Calculated properties

Co₅Pd₃ (space group P3m1, No. 156), (112̄0)-oriented surface, d_slab = 5.2 Å by r2SCAN → calculated band gap Eg 0.00 eV
CsPbAs (space group R3m, No. 160), (010)-oriented surface, d_slab = 19.6 Å by HSE06 → VBM depth below vacuum 2.88 eV
V (space group Im-3m), (10-11) surface, 10.2 Å film by HISS → calculated band gap Eg 0.00 eV; vs observed: bulk V (Im-3m): band gap = 0 eV (a metal, no gap)
ordered Ba₁.₅Sr₀.₅CuSi₂O₇ (space group Cm, No. 8) by r²SCAN0 → calculated band gap Eg 5.28 eV
Nb3W9S16Cl2Te6 (space group Cm), far pair by r²SCAN+D3(BJ) → minimum distance between the two chlorine atoms 6.722 Å
TaNb₂MoW₁₂ (space group Fmmm, No. 69) by r2SCAN → E_f -0.05 eV per atom
Ag₉Cu (space group P2/m, No. 10) by r2SCAN → average volume per atom 16.7 A^3/atom
Ta₁₀Ge₇ (space group P3̄1m, No. 162), (101̄1)-oriented surface, d_slab = 8.4 Å by PBEsol → specific surface energy 2.01 J/m²
Cd₂HgSSe₂ (space group Cmc2₁, No. 36) by PBEsol → average volume per atom 27.2 A^3/atom
ScInCr₂O₈ (space group P3̄m1, No. 164) by N12 (remark: doubtful: it includes the strain energy of another functional's geometry) → E_f -1.94 eV per atom
Zr₃SnN (space group Cmcm, No. 63), (100)-oriented surface, d_slab = 5.1 Å by PET-OMAD-S (machine-learned potential) → specific surface energy 1.95 J/m²
Ti₄FeNi, film with its surfaces parallel to the (110) planes, ~8 Å thick, outermost Fe replaced by Cu by HSE06 → electron work function 4.02 eV